First-principles data

We ran r2SCAN on strontium lanthanum iron oxide (Sr2LaFe3O9) [P-3m1, trigonal] (-0.5% biaxial strain in the (0001) plane) and found that its lattice constant a is 5.422 Å, its lattice constant c is 6.686 Å, its density is 6.104 g/cm³, its mean distance to the nearest neighbour is 2.074 Å, its shortest distance from Fe to its first shell of neighbours is 1.912 Å and its longest distance from Fe to its first shell of neighbours is 1.928 Å. We ran r2SCAN on Ru3Pt2NiAl2 [P4/mmm] and found that its lattice constant a is 2.774 Å, its lattice constant c is 14.02 Å, its density is 12.41 g/cm³, its mean distance to the nearest neighbour is 2.600 Å, its shortest distance from Ru to its first shell of neighbours is 2.571 Å and its longest distance from Ru to its first shell of neighbours is 2.774 Å. When AuAg8 intermetallic [I4/mmm, tetragonal] (+1% biaxial strain in the (001) plane) is calculated with r2SCAN, the lattice constant a is 8.822 Å, the lattice constant c is 4.033 Å, the density is 11.22 g/cm³, the mean distance to the nearest neighbour is 2.894 Å, the shortest distance from Ag to its first shell of neighbours is 2.894 Å and the longest distance from Ag to its first shell of neighbours is 2.943 Å. We ran r2SCAN on Al4N2AsSb [P3m1] (at 10 GPa) and found that its lattice constant a is 3.081 Å, its lattice constant c is 14.13 Å, its density is 4.753 g/cm³ and its mean distance to the nearest neighbour is 2.116 Å. We ran r2SCAN+D3(BJ) on C16H8N2 [P-1, triclinic] (remark: doubtful: two programs disagree under rVV10) and found that its lattice constant a is 3.763 Å. Measurements on it find a = 3.798, b = 8.391, c = 9.099 Å (103 K, X-ray diffraction, on the paper's own axes). We ran r2SCAN on PtIn2GeO6 [R3, rhombohedral] and found that its lattice constant a is 5.379 Å, its lattice constant c is 14.21 Å, its density is 8.298 g/cm³, its mean distance to the nearest neighbour is 2.000 Å, its shortest distance from Ge to its first shell of neighbours is 1.905 Å and its longest distance from Ge to its first shell of neighbours is 1.978 Å. When HgMg2Zn2SeTe4 [Cm, monoclinic] is calculated with r2SCAN, the lattice constant a is 36.12 Å, the lattice constant b is 4.416 Å, the lattice constant c is 7.684 Å, the density is 5.265 g/cm³, the mean distance to the nearest neighbour is 2.656 Å and the β of the conventional cell is 93.77 °. When hexasodium disilicate (Na6Si2O7) [P2/c, monoclinic] (+1% biaxial strain in the (001) plane) is calculated with r2SCAN, the lattice constant a is 8.403 Å, the lattice constant b is 5.280 Å, the lattice constant c is 10.04 Å, the density is 2.619 g/cm³, the mean distance to the nearest neighbour is 1.875 Å and the shortest distance from Na to its first shell of neighbours is 2.202 Å. We ran r2SCAN on gallium tin bismuth arsenide (Ga2Sn4BiAs) [Aem2, orthorhombic] (+1.2% biaxial strain in the (001) plane) and found that its lattice constant a is 9.062 Å, its lattice constant b is 9.011 Å, its lattice constant c is 12.49 Å, its density is 5.850 g/cm³, its mean distance to the nearest neighbour is 2.702 Å and its shortest distance from Ga to its first shell of neighbours is 2.639 Å. When magnesium zinc mercury telluride (MgZnHg2Te4) [I-42m, tetragonal] (+1% biaxial strain in the (001) plane) is calculated with HSE06, the lattice constant a is 6.515 Å, the lattice constant c is 12.62 Å, the density is 6.207 g/cm³, the mean distance to the nearest neighbour is 2.736 Å, the shortest distance from Zn to its first shell of neighbours is 2.679 Å and the longest distance from Zn to its first shell of neighbours is 2.679 Å. We ran HSE06+D3 on C20H16 [P-1, triclinic] and found that its lattice constant a is 7.625 Å, its lattice constant b is 7.746 Å, its lattice constant c is 12.32 Å, its density is 1.287 g/cm³, its mean distance to the nearest neighbour is 1.142 Å and its shortest distance from C to its first shell of neighbours is 1.064 Å. Experimentally, C20H16 (P-1) has a = 7.632, b = 7.818, c = 12.445 Å (single crystal, 143 K, single-crystal X-ray diffraction, on the paper's own axes). When RuNi2Pt2Pd intermetallic [I-4m2, tetragonal] is calculated with PBEsol, the lattice constant a is 3.720 Å, the lattice constant c is 22.88 Å, the density is 15.00 g/cm³ and the mean distance to the nearest neighbour is 2.626 Å. When tetragonal yttrium orthoniobate [I41/a, tetragonal] is calculated with HSE06, the lattice constant a is 5.185 Å, the lattice constant c is 10.97 Å, the density is 5.535 g/cm³ and the mean distance to the nearest neighbour is 1.940 Å. As measured, it has a = 5.16, c = 10.91 Å (scheelite) and a density of 5.7 g/cm³ (fergusonite, tetragonal, natural mineral). When indium lead iron chloride (In2PbFeCl6) [R-3, rhombohedral] is calculated with PBEsol, the lattice constant a is 7.470 Å, the lattice constant c is 16.74 Å, the density is 4.344 g/cm³, the mean distance to the nearest neighbour is 2.604 Å, the shortest distance from In to its first shell of neighbours is 3.113 Å and the longest distance from In to its first shell of neighbours is 3.176 Å. We ran HSE06+D3 on Ge2S3H2 [R-3, rhombohedral] (+0.75% biaxial strain in the (0001) plane) and found that its lattice constant a is 9.922 Å, its lattice constant c is 21.61 Å, its density is 2.633 g/cm³, its mean distance to the nearest neighbour is 1.820 Å, its shortest distance from H to its first shell of neighbours is 1.519 Å and its longest distance from H to its first shell of neighbours is 1.527 Å. When strontium copper arsenide (SrCuAs) [P63/mmc, hexagonal] is calculated with r2SCAN, the lattice constant a is 4.251 Å, the lattice constant c is 8.577 Å, the density is 5.594 g/cm³ and the mean distance to the nearest neighbour is 2.723 Å. Measurements on SrCuAs (P63/mmc) find a = 4.273 Å (X-ray diffraction). When C11H17NO3 [P1, triclinic] is calculated with rVV10, the lattice constant a is 5.734 Å, the lattice constant b is 6.417 Å, the lattice constant c is 8.335 Å, the density is 1.321 g/cm³, the mean distance to the nearest neighbour is 1.164 Å and the shortest distance from O to its first shell of neighbours is 1.379 Å. We ran r2SCAN on Zr8SiC3 [R-3m, rhombohedral] (at 12 GPa) and found that its lattice constant a is 6.554 Å, its lattice constant c is 16.67 Å, its density is 6.378 g/cm³, its mean distance to the nearest neighbour is 2.288 Å, its shortest distance from Zr to its first shell of neighbours is 2.264 Å and its longest distance from Zr to its first shell of neighbours is 2.473 Å. When hafnium tantalum telluride (HfTa2Te6) [C2/m, monoclinic] (at 1 GPa) is calculated with r2SCAN+D3(BJ), the lattice constant a is 14.80 Å, the lattice constant b is 3.741 Å, the lattice constant c is 9.388 Å, the density is 8.865 g/cm³, the mean distance to the nearest neighbour is 2.787 Å and the shortest distance from Hf to its first shell of neighbours is 2.822 Å. When Z phase (NbCrN) (-0.5% uniaxial strain along [110]) is calculated with r2SCAN, the lattice constant a is 3.000 Å, the lattice constant c is 7.368 Å, the density is 7.961 g/cm³, the mean distance to the nearest neighbour is 2.079 Å, the shortest distance from Nb to its first shell of neighbours is 2.137 Å and the longest distance from Nb to its first shell of neighbours is 2.330 Å. Experiment gives unstrained NbCrN (P4/nmm) a = 3.037, c = 7.391 Å (diffraction). We ran r2SCAN on Ti2NbWC3 [Cm] and found that its lattice constant a is 10.12 Å, its lattice constant b is 3.086 Å, its lattice constant c is 5.320 Å, its density is 8.310 g/cm³, its mean distance to the nearest neighbour is 2.109 Å and its β of the conventional cell is 100.6 °. When Cd3ZnS3Se [P4/mmm, tetragonal] is calculated with r2SCAN, the lattice constant a is 5.460 Å, the lattice constant c is 5.401 Å, the density is 5.959 g/cm³ and the mean distance to the nearest neighbour is 2.701 Å. When Tl2RuCl2Br4 [C2/m, monoclinic] is calculated with r2SCAN, the lattice constant a is 11.96 Å, the lattice constant b is 7.409 Å, the lattice constant c is 7.548 Å, the density is 5.716 g/cm³, the mean distance to the nearest neighbour is 2.626 Å and the β of the conventional cell is 128.5 °. When an atomically thin sheet of zirconium tin selenide (ZrSn3Se8) is calculated with PBEsol, the lattice constant a is 3.766 Å, the lattice constant b is 13.24 Å, the mean distance to the nearest neighbour is 2.693 Å and the height between the outermost atoms is 3.240 Å.